First-principles data

Hf₇Te₈ [P4mm, tetragonal] / r²SCAN+D4 / bulk modulus 42 GPa
Li₁₀BaLa₄Al₄SiO₂₀ [Cm, monoclinic] / an estimate of Ce³⁺'s light (PBEsol ΔSCF and a learned potential's force constants) / predicted Stokes shift ΔS of the Ce³⁺ activator 0.21 eV / estimated bandwidth of each component of the Ce³⁺ emission doublet at 300 K 189 meV
Ba₂Nd₂Hg₂H [I4̄, tetragonal], face: (0 0 1) / r²SCAN+rVV10 (remark: with most of the surface rearranged) / average surface energy of the equilibrium crystal shape 0.60 J m-2 / area fraction of the dominant facet family in the Wulff shape 41 % / flatness of the equilibrium crystal habit 1.77 / elongation of the crystal's equilibrium form 1 / equilibrium morphology sphericity 0.87 / energy of formation of a 5 nm nanocrystal -0.321 eV/atom
TiSi [P21] / r²SCAN / total magnetic moment per atom 0.0 μB per atom
ZnSi₄N₄ [P2₁/c, monoclinic] / r²SCAN / computed E_g 0.5 eV
Zn₂PtO₄ [P2/c, monoclinic] / r²SCAN / density ρ 8.30 g/cm^3 / E_hull (compound itself excluded from the hull) 7 meV/atom / cohesive energy (E_coh) 4.08 eV/atom
Sc₂O₃ [C2/m, monoclinic], (1 0 1̄) surface plane / r²SCAN+rVV10 / E_surf 1.4 J m-2
ThPt3Be2 [P6/mmm] / PBEsol / total magnetic moment per atom 0.0 μB per atom
AgBeAlSe₃ [P2₁, monoclinic] / r²SCAN+rVV10 / density ρ 4.87 g/cm^3 / E_hull (compound itself excluded from the hull) 29 meV/atom / cohesive energy (E_coh) 3.91 eV/atom
AgPdF₄ [C2/m, monoclinic] / HSE06 / computed E_g (direct) 1.53 eV
WSi2N4 [P63/mmc] / HSE06 / computed E_g (direct) 3.01 eV / computed energy gap including spin-orbit interaction 2.60 eV
CsTh₂TeSe₂ [P3̄m1, trigonal] / r²SCAN / elastic shear modulus 16 GPa / Young's modulus 44 GPa